Simulation summary

alpha-GeTe (R3m) | revTPSS | cell volume per atom: 26.8 Å³ per atom [lab value: GeTe (Fm-3m): volume = 27.16 Å³/atom (diffraction)]
rock-salt CaSe (Fm-3m) | r2SCAN meta-GGA | atomisation energy per atom: 4.63 eV per atom [lab value: cohesive energy = 191 kcal/mol (298 K)]
wulfenite (PbMoO4) (I4_1/a), geometry optimized with r2SCAN | mBJ | calculated band gap: 3.09 eV
B6 Br1 K3 O10 (R3m), geometry optimized with r2SCAN | HISS | calculated smallest valence-to-conduction band separation at the same k-point: 7.29 eV
A15 Cr3Si | r2SCANh (remark: in the listed cell's axes, as a mean over any domains of the calculated R-3c structure) | C11: 188 GPa | C12: 57.2 GPa | C13: 57.2 GPa | C33: 188 GPa | C44: 89.2 GPa | C66: 89.2 GPa [lab value: C11 = 416 GPa, C12 = 98.7 GPa, C44 = 128.7 GPa (single crystal, ultrasonic wave speeds)]
scacchite (MnCl2) (R-3m) | DFT-LDA | Mn spin moment: 4.17 Bohr magnetons
Cu2ZnGeSe4 (I-4) | DFT (PBE) | a-axis lattice constant: 5.663 Å | length of lattice vector c: 11.267 Å [lab value: a = 5.61 Å (X-ray diffraction)]
Eu1 K2 Se5 Si1 (P2_1/c) | B3LYP | calculated smallest valence-to-conduction band separation at the same k-point: 2.40 eV [lab value: band gap = 2.0 eV (monoclinic)]
half-Heusler TiNiSb | HSE06, corrected for spin-orbit coupling | formation energy: -0.61 eV per atom
alpha-As2Te3 (C2/m) | revPBE+D3 | formation energy: -0.01 eV per atom [lab value: formation enthalpy = -9 kcal/mol (298 K)]
rock-salt BaO (Fm-3m) | vdW-DF2 | a-axis lattice constant: 5.668 Å [lab value: a = 5.53 Å (rock salt)]
As1 K3 Nb2 Se11 (Cc) | HSE06 hybrid DFT | a-axis lattice constant: 15.094 Å | unit-cell parameter b: 13.308 Å | length of lattice vector c: 9.999 Å | lattice angle β: 99.62 deg